Crystal, Space group, Case, measured, Theory, Remark, Result
WMoAgAl5, P4/mmm, -, -, PBEsol, doubtful, resistivity at 300 K 30.7 μΩ cm
half-Heusler SnNiTi, No. 216, P = 5 GPa, -, PBEsol, -, hole mass (harmonic mean over directions) 0.906 m_e
wurtzite ZnTe, -, P = 6 GPa, "ZnTe (cubic, F-43m) at ambient pressure: electron mass = 0.122 m_e", PBEsol+D3(BJ)+SOC, -, mean electron effective mass 0.19 electron masses
wurtzite BP, -, +0.8% isotropic strain within the (11-20) plane, "unstrained BP (zincblende, F-43m): electron mass = 0.67 m_e (300 K)", LDA, -, mean electron effective mass 0.33 electron masses
CuAu-ordered Ga0.5Al0.5N, -, -1% isotropic strain within the (001) plane, -, r²SCAN+rVV10, -, volume 10.8 Å³ per atom
AgAl, I41/amd, -, -, PBEsol, -, "density of states within about 0.2 eV of the Fermi level 0.353 states/eV per atom; mean Fermi velocity 10.05 10⁵ m/s; Drude plasma energy (mean over directions) 8.012 eV; Drude plasma energy (in the basal plane) 8.282 eV; Drude plasma energy (along c) 7.444 eV; resistivity times mean free path, ρλ (mean over directions) 8.508 10⁻¹⁶ Ω m²"
wurtzite ZnS, No. 186, +3% isotropic strain within the (0001) plane, unstrained ZnS (P63mc): volume = 19.81 Å³/atom (diffraction), Stillinger-Weber (force field), -, volume 20.3 Å³ per atom
rhombohedral AlBNAs, No. 160, P = 2 GPa, -, rev-vdW-DF2, -, calculated smallest direct gap 0.684 eV
ZrTaGe2, R-3m, -, -, PBE, -, density of states within about 0.2 eV of the Fermi level 0.557 states/eV per atom; mean Fermi velocity 4.396 10⁵ m/s; shear modulus (Hill average) 58.52 GPa; Young's modulus (Hill average) 152.6 GPa; elastic constant C11 207.8 GPa; elastic constant C12 71.81 GPa
tetragonal Pd2BC2, No. 139, -, -, MACE-MPA-0 (machine-learned potential), -, formation energy 0.77 eV per atom
hexagonal MoZrN2, No. 187, -, -, LDA, -, volume 10.5 Å³ per atom
tetragonal B2AsSb, No. 115, -1.5% isotropic strain within the (001) plane, -, LDA, -, "energy relative to the unstrained cell 6.173 meV/atom; mean in-plane stress, positive in tension -4.233 GPa"